DFT results

ordered Ge0.5Si5.5C (No. 160), uniaxial strain ε = -2.4% along [0001] | OFR2 | near-Fermi-level density of states (DOS, window half-width ≈ 0.4 eV) 0.085 states/eV per atom
AlCd2AgTe4 (No. 121), +3% isotropic strain within the (001) plane | DFT (r2SCAN) | strain-induced change in total energy 7.235 meV per atom | mean in-plane stress (negative in compression) 1.144 GPa
Ba4Ge3O10 (No. 139), uniaxial strain ε = +1.5% along [110] | LC-ωPBE | calculated direct band gap 7.562 eV | strain-induced change in total energy 2.486 meV per atom | σ (uniaxial, tension positive) 4.073 GPa
Co2LaB2 (No. 139), at 3 GPa | DFT (r2SCAN) | cell length a 3.562 angstrom | lattice parameter c 10.18 angstrom | ρ 7.156 g/cm^3 | average distance from each atom to its closest neighbor 2.183 angstrom | shortest Co nearest-neighbour distance 1.967 angstrom | d_max from Co to its first coordination shell 1.967 angstrom; vs experiment: Co2LaB2 (I4/mmm) at ambient pressure: a = 3.616, c = 10.215 Å (powder, X-ray diffraction)